Calculated properties

| Compound | Space group | System | Functional | Remark | Static dielectric constant | experimental value |
|---|---|---|---|---|---|---|
| icosahedral boron arsenide (B6As) | - | - | DFT (PBE) | - | 8.1 | - |
| Al2YN3 | P3m1 | - | DFT (PBE) | - | 11.9 | - |
| InSc2N3 | P-3m1 | +3% (0001) biaxial strain, out-of-plane dimension fixed | r2SCAN+D3(BJ) | - | 56.5 | - |
| AlScN2 | P3m1 | +3% (0001) biaxial strain, out-of-plane dimension fixed | DFT (PBE) | - | 13.2 | - |
| GeSiC2 | R3m | - | DFT (PBEsol) | - | 10.7 | - |
| tetragonal scheelite NaO4I | - | at a pressure of 6 GPa | DFT (PBE) | - | 9.8 | NaO4I (scheelite structure, I41/a) at ambient pressure: static permittivity 6.3 (polycrystal, 298 K) |
| antifluorite Rb2Te | Fm-3m | - | PBE+D2 | - | 5.0 | - |
| HfZrO4 | Cmmm | -1.6% uniaxial strain along [001] | DFT (PBEsol) | - | 28.9 | Hf0.5Zr0.5O2 (ferroelectric orthorhombic, Pca21): static permittivity 40 (film, 10 nm, C-V measurement) |
| willemite-II silicon nitride | - | - | DFT (PBEsol) | - | 9.6 | Si3N4 (amorphous): static permittivity 7 (low-frequency) |
| sinoite (disilicon dinitride oxide) | - | +2% [001] uniaxial strain | DFT (PBEsol) | - | 6.3 | unstrained Si2N2O (Cmc21): static permittivity 4.8 (ceramic, at 10 GHz) |
| LuSi2NbO8 | I-4m2 | - | DFT (PBEsol) | - | 13.7 | - |
| magnesium oxide (MgO) | - | +3% [111] uniaxial strain | DFT (PBEsol) | - | 10.8 | unstrained MgO (periclase, Fm-3m): static permittivity 9.8 |
| LaSc2S4Br | P4/mmm | - | r2SCAN meta-GGA | doubtful | 14.2 | - |
| CdMg3O4 | Pm-3m | (001) in-plane biaxial strain of +1% | DFT (PBEsol) | - | 20.2 | - |
| Li4NBr | P-43m | - | DFT (PBEsol) | doubtful | 30.7 | - |
| thorium germanate (ThGeO4) | I4_1/a | (001) in-plane biaxial strain of -0.75% | r2SCAN meta-GGA | - | 18.8 | - |
| NaAsF6 | Fm-3m | - | DFT (PBEsol) | - | 3.5 | - |
| SnSiC2 | P-4m2 | (001) in-plane biaxial strain of +2.4% | DFT (PBE) | - | 13.0 | - |
| cotunnite-type barium chloride | - | (100) in-plane biaxial strain of +1.5% | DFT (PBEsol) | - | 10.6 | unstrained BaCl2 (Pnma): static permittivity 11.4 (293 K, anhydrous, at 60 MHz) |
| B2 rubidium chloride | - | (110) in-plane biaxial strain of +0.5% | DFT (PBEsol) | - | 7.8 | unstrained RbCl (Fm-3m): static permittivity 5 (at 2 MHz) |
| scandium oxide (Sc2O3) | R-3c | +1% [0001] uniaxial strain | DFT (PBEsol) | - | 20.7 | unstrained Sc2O3 (phase not stated): static permittivity 14 (single crystal, 298 K, 50 Hz to 50 kHz) |
| Sr2AlBiO6 | Fm-3m | on the lattice of Sr2AlTaO6 | DFT (PBE) | doubtful | 23.4 | - |
| hafnium titanate (HfTiO4) | Cm | - | DFT (PBEsol) | - | 49.5 | HfTiO4 (Pbcn): static permittivity 33.3 (ceramic, quenched (high) form) |
| CsNbO3 | Amm2 | - | DFT (PBE) | - | 7.8 | - |